Computed values

According to DFT-r2SCAN, the (0001) facet of BaPb3 (space group R-3m) (film thickness 5.7 Å) (remark: doubtful: it includes the strain energy of another functional's geometry) has a surface energy γ of 0.32 J/m^2. According to DFT (LDA), the neutral point defect V_Mg (site 3 of 3) in Mg5ZnO6 (space group Cmmm) (relative to the pure elements, supercell of 24 atoms) (remark: doubtful: it includes the strain energy of another functional's geometry) has a formation enthalpy of 7.93 eV. According to optB88-vdW, the point defect Sc_Mo (site 2 of 3) in ordered W0.25Mo0.75S2 (space group Pmm2) (1-in-6 replacement) has a largest local magnetic moment (spin contribution) of 0.196 μ_B. According to DFT-PBE, Pd has a length of lattice vector a of 3.946 Å, a volumetric mass density of 11.51 g/cm3, a mean NN distance of 2.790 Å and a min. internuclear distance of 2.790 Å. Experimentally, Pd (Fm-3m) has a = 3.89 Å (fcc) and a density of 12.02 g/cm³ (cubic, 293 K). According to PBEsol+D3(BJ), the neutral point defect V_O (site 3 of 4) in ordered Ge0.5Si0.5O2 (space group P21) (relative to the pure elements, supercell of 24 atoms) (remark: doubtful: it includes the strain energy of another functional's geometry) has a formation enthalpy of 4.98 eV. At the PET-OMat-S (machine-learned potential) level, Se substituting for Cl in Ba2PCl (space group R-3m) (1 in 7) shows a ΔE_sub of 1.23 eV. At the DFT-PBE level, the (001) facet of FeSi-type CoSi (film thickness 8.8 Å) shows a vacuum work function of 4.51 eV. In the lab, CoSi (P213) shows a work function of 4.87 eV (polycrystal). According to DFT-PBEsol, the (100) facet of WTaSi4 (space group Cmmm) (film thickness 9.2 Å) (remark: doubtful: it includes the strain energy of another functional's geometry) has a surface energy γ of 2.49 J/m^2. At the DFT-r2SCAN level, K2TaBiO6 (space group Fm-3m) (remark: doubtful: the cell and its end members may not have kept one structure) shows an alloy formation enthalpy from the Pm-3m parent compounds KTaO3 and KBiO3 of -1.638 meV per atom. According to PET-OMat-S (machine-learned potential), the point defect Zn_Al (next to 4 Al and 10 Li) in Li5Al4 (space group P-3m1) (1-in-16 replacement) has a ΔE_sub of -0.18 eV. According to DFT-PBEsol, the (11-20) surface of LiFeO2 (space group R-3m) (5.6 Å film) has a mean NN distance of 1.901 Å, a distance between the top and bottom atomic planes of the slab of 4.125 Å and a min. internuclear distance of 1.874 Å. According to PBEsol+D3(BJ), the (11-20) facet of wurtzite AlP (film thickness 9.7 Å) (remark: doubtful: it includes the strain energy of another functional's geometry) has a surface energy γ of 1.23 J/m^2. At the DFT-PBE level, the point defect Fe_Ti (site 2 of 2) in hexagonal BaTiO3 (space group P63/mmc) (1-in-6 replacement) shows a ΔE_sub of 6.48 eV. According to DFT (LDA), a 2D form of ordered CuS0.5Te0.5 (space group P4mm) (1-layer) has a density of states within about 0.2 eV of the Fermi energy of 0.500 states/eV per atom. At the DFT (LDA) level, the point defect Si_Ga (site 1 of 3) in ordered Ga0.5Al0.5As (space group P1) (1-in-6 replacement) (remark: doubtful) shows a ΔE_sub of 1.25 eV. At the PBE+D3(BJ) level, VNbAs2Br2 (space group Cm) shows a density of states within about 0.2 eV of the Fermi energy of 0.735 states/eV per atom, a spin polarization around the Fermi energy of -32.17 % and a largest local magnetic moment (spin contribution) of 0.735 μ_B. At the DFT-PBE level, the (111) facet of face-centered cubic Ru (film thickness 13.0 Å) shows a vacuum work function of 4.81 eV. When Ru (hexagonal close packed, P63/mmc) is measured, the work function is 4.71 eV. According to DFT-r2SCAN, the neutral point defect V_B in MoAlB MAB phase (cell size N_atoms = 30) has a density of states within about 0.4 eV of the Fermi energy of 0.218 states/eV per atom. At the DFT (LDA) level, a 2D form of CdCl2 (space group R-3m) (3 layers thick) shows a computed band gap of 3.38 eV. Measurements on bulk CdCl2 (R-3m) find a band gap of 6.4 eV (single crystal, near-normal-incidence reflectance). According to DFT-r2SCAN, the point defect Cd_Ag in α′-Ag3In (1-in-24 replacement) has a density of states within about 0.4 eV of the Fermi energy of 0.287 states/eV per atom. According to PET-OMat-S (machine-learned potential), the (010) surface of Li2AgCl3 (space group Immm) (10.5 Å film) has a surface energy γ of 0.11 J/m^2. At the DFT-PBE level, thortveitite (Sc2Si2O7) shows a length of lattice vector a of 6.551 Å, a cell parameter along the b axis of 8.578 Å, a unit-cell parameter c of 4.733 Å, a volumetric mass density of 3.306 g/cm3, a mean NN distance of 1.723 Å and an interaxial angle β in the conventional cell of 102.9 °. As measured, it has a = 6.503, b = 8.498, c = 4.682 Å (structure refinement, on the paper's own axes) and a density of 3.3 g/cm³ (thortveitite). At the DFT-PBE level, Ta substituting for Mo in WMo2Si6 (space group C222) (12.5% Ta) shows a length of lattice vector a of 4.635 Å, a cell parameter along the b axis of 8.031 Å, a unit-cell parameter c of 6.604 Å, a mean dopant-site bond length (CN = 10) of 2.652 Å and a volume change per atom of 0.663 %. At the DFT (LDA) level, a sheet of Sn2Ge6S3Se5 shows an IP of 4.65 eV.